EuGeN2 (space group Cmce); PBE+U; V/N 15.4 A^3/atom
barium strontium titanium oxide Ba2SrTi3O9 (space group P-3m1), -2% uniaxial strain along [11-20]; DFT-PBE; V/N 12.7 A^3/atom
barium zirconium tin oxide Ba2ZrSnO6 (space group P4/mmm), at 8 GPa; PET-OMAD-S (machine-learned potential); V/N 13.7 A^3/atom
Ru3IrO8 (space group P2/m); MACE-MPA-0 (machine-learned potential); V/N 11.0 A^3/atom
Pb2AlTaO6 (space group P4/mmm), +0.5% biaxial strain in the (001) plane; DFT-r2SCAN; V/N 12.3 A^3/atom
InGaTe3 (space group R32); r²SCAN+D3(BJ)-ATM; V/N 29.9 A^3/atom
HgZnSiSe2S2 (space group P-4), -1.5% biaxial strain in the (110) plane; MACE-MPA-0 (machine-learned potential); V/N 24.1 A^3/atom
cubic BZO, -1% biaxial strain in the (110) plane; MACE-MPA-0+D3(BJ) (machine-learned potential); V/N 15.0 A^3/atom [experimental value: unstrained BaZrO3 (Pm-3m): volume = 14.73 Å³/atom (diffraction)]
hafnium zirconium tungsten carbide Hf2Zr2WC5 (space group R-3m), +1% biaxial strain in the (0001) plane; DFT-PBEsol; V/N 12.1 A^3/atom
ordered InTe0.5S0.5 (space group Cm); DFT-PBEsol; V/N 27.7 A^3/atom
Cd2SSe (space group P3m1), +1% uniaxial strain along [0001]; DFT-PBE; V/N 28.0 A^3/atom
ordered GaTe0.5Se0.5 (space group P-6m2), at 2 GPa; MACE-MPA-0+D3(BJ) (machine-learned potential); V/N 25.7 A^3/atom
Bi4AsTe4I (space group C2/m), +2% biaxial strain in the (100) plane; PBE+D3; V/N 34.7 A^3/atom
rock-salt ScSe (space group Fm-3m), +0.8% uniaxial strain along [111]; DFT-PBEsol; V/N 19.7 A^3/atom [experimental value: unstrained ScSe (Fm-3m): volume = 20.09 Å³/atom (diffraction)]
hafnium tin oxide HfSnO4 (space group P-4m2); DFT (LDA); V/N 10.9 A^3/atom
intermetallic Ag5CuSn2 (space group Pm); PET-MAD-S 1.6 (machine-learned potential); V/N 18.1 A^3/atom